DFT results

ZnAuPd (space group Cm), -2.25% biaxial strain in the (001) plane / DFT-PBEsol / volume: 14.7 A^3/atom
monoclinic Mo2HfO8 (space group C2/c), -1.5% uniaxial strain along [100] / DFT-PBEsol / volume: 12.8 A^3/atom
Zr2HfY (space group P4/mmm) / HISS+SOC / volume: 25.5 A^3/atom
hexagonal Sb2Te (space group P-3m1), +0.8% uniaxial strain along [1-100] / r²SCAN+D3(BJ) / volume: 31.8 A^3/atom
NbLaBa2O6 (space group I4/m), -1.6% uniaxial strain along [100] / PET-OMAD-S (machine-learned potential) / volume: 16.0 A^3/atom; vs experimental value: unstrained NbLaBa2O6 (C2/m): volume = 15.61 Å³/atom (300 K, diffraction)
ZnIrHfY (space group F-43m) / PBEsol+SOC / volume: 18.7 A^3/atom
SnGaYMg (space group Pmmm) / DFT-PBEsol / volume: 21.8 A^3/atom
Ga2CuLiSe4 (space group I-42m) / DFT-HSE06 / volume: 22.5 A^3/atom